First-principles data

PtPdAu2 (P2/m), +1.5% uniaxial strain along [100]; GGA-PBEsol; length of lattice vector a: 4.950 Å; lattice constant b: 2.802 Å; unit-cell edge length c: 13.74 Å; mass density: 18.19 g/cm3; avg. NN distance r_NN: 2.802 Å; d_min(Pd–first shell): 2.802 Å
CuGaCr₄S₈ (F4̄3m, no. 216); GGA-PBE; length of lattice vector a: 9.976 Å; mass density: 3.999 g/cm3; avg. NN distance r_NN: 2.334 Å; d_min(Cr–first shell): 2.371 Å; longest center-to-vertex distance in the Cr coordination polyhedron: 2.441 Å [measured: a = 9.907 Å (cubic breathing pyrochlore (A-site ordered spinel), 35 K, powder XRD)]
K5Cl4I (R-3m), at 2 GPa; GGA-PBEsol; length of lattice vector a: 4.380 Å; unit-cell edge length c: 53.84 Å; mass density: 2.585 g/cm3; avg. NN distance r_NN: 3.076 Å; d_min(K–first shell): 3.048 Å; longest center-to-vertex distance in the K coordination polyhedron: 3.330 Å
β-Si₃N₄, ε_[11̄00] = -1%, uniaxial; GGA-PBE; length of lattice vector a: 7.614 Å; unit-cell edge length c: 2.930 Å; mass density: 3.144 g/cm3; avg. NN distance r_NN: 1.741 Å; d_min(N–first shell): 1.737 Å; longest center-to-vertex distance in the N coordination polyhedron: 1.749 Å [measured: unstrained Si3N4 (β (hP14), P63/m): a = 7.608, c = 2.911 Å; unstrained Si3N4 (β, P63/m): density = 3.19 g/cm³ (x-ray diffraction)]